Computed values

orthorhombic Ir4 Ni1 (Immm, no. 71)
functional: HSE06 hybrid DFT
V/N: 13.4 A^3/atom

trigonal Cs1 Na1 Sb2 Zn2 (P-3m1, no. 164)
functional: SevenNet-l3i5 (machine-learned potential)
V/N: 31.3 A^3/atom

orthorhombic Ir1 Mo2 Pd5 (Amm2, no. 38)
functional: PET-OMAD-S (machine-learned potential)
V/N: 14.5 A^3/atom

monoclinic Mg1 Mo1 Se4 (C2/c, no. 15), -1.5% (010) biaxial strain
functional: DFT-LDA
V/N: 22.8 A^3/atom

trigonal Al5 As6 In1 (P-31m, no. 162), uniaxially strained by -2% along [1-100]
functional: HSE03
V/N: 18.9 A^3/atom

beta-HgS, uniaxially strained by +1% along [001]
functional: PBEsol+D3
V/N: 24.0 A^3/atom
expt.: unstrained HgS (F-43m): volume 25.05 Å³/atom (diffraction)

tetragonal Au2 Pd1 (I4/mmm, no. 139)
functional: MACE-MPA-0 (machine-learned potential)
V/N: 17.3 A^3/atom

RbAgO2 (Pmmm)
functional: r2SCAN meta-GGA
V/N: 17.3 A^3/atom

monoclinic Ca1 S4 Sr1 (P2/c, no. 13)
functional: HSEsol
V/N: 24.0 A^3/atom

orthorhombic Nb (Fddd, no. 70)
functional: AM05
V/N: 18.0 A^3/atom
expt.: Nb (Im-3m): volume 17.98 Å³/atom (diffraction)

rhombohedral Au1 Ni5 Sn6 (R-3, no. 148)
functional: SevenNet-l3i5 (machine-learned potential)
V/N: 18.4 A^3/atom

rhombohedral K1 S1 Se1 Y1 (R3m, no. 160)
functional: HISS
V/N: 27.3 A^3/atom

orthorhombic O4 Sr1 Y2 (Cmcm, no. 63)
functional: r2SCAN meta-GGA
V/N: 14.9 A^3/atom
expt.: O4 Sr1 Y2 (Pnma): volume 14.58 Å³/atom (diffraction)

CsCl-type MnPd, -1% (110) biaxial strain
functional: DFT-LDA
remark: not the ground state
V/N: 13.7 A^3/atom
expt.: unstrained MnPd (Pm-3m): volume 15.63 Å³/atom (diffraction)

Mg2Si (Fm-3m), -1% biaxial strain in the (001) plane
functional: DFT (PBEsol)
V/N: 20.8 A^3/atom
expt.: unstrained Mg2Si (Fm-3m): volume 21.22 Å³/atom (diffraction)

monoclinic I4 In1 Na2 Tl1 (P2/m, no. 10)
functional: DFT-LDA
V/N: 35.1 A^3/atom

triclinic Ag1 Hg1 Li1 Se3 Si1 Te1 (P1, no. 1)
functional: MACE-MPA-0 (machine-learned potential)
V/N: 27.3 A^3/atom

monoclinic N4 Ti3 (C2/m, no. 12)
functional: DFT-LDA
V/N: 10.2 A^3/atom

rhombohedral F6 Mn1 Tl1 (R-3, no. 148)
functional: DFT (PBEsol)
remark: doubtful: two programs disagree under PBEsol
V/N: 15.0 A^3/atom

cubic Au4 Cs3 K1 (Pm-3m, no. 221)
functional: HSE06 hybrid DFT
V/N: 49.4 A^3/atom

cubic V (Im-3m, no. 229), initial structure: BCC
functional: SCAN
V/N: 13.2 A^3/atom
expt.: volume 13.86 Å³/atom (diffraction)

rhombohedral Hg1 Se4 Zn3 (R3m, no. 160)
functional: DFT (PBEsol)
V/N: 23.9 A^3/atom

half-Heusler TaRhSn, +3% (001) biaxial strain
functional: N12
V/N: 19.7 A^3/atom

rhombohedral O6 Si1 Sn1 Zn2 (R3, no. 146), +3.6% (11-20) biaxial strain
functional: CHGNet 0.3.0+D3(BJ) (machine-learned potential)
V/N: 10.4 A^3/atom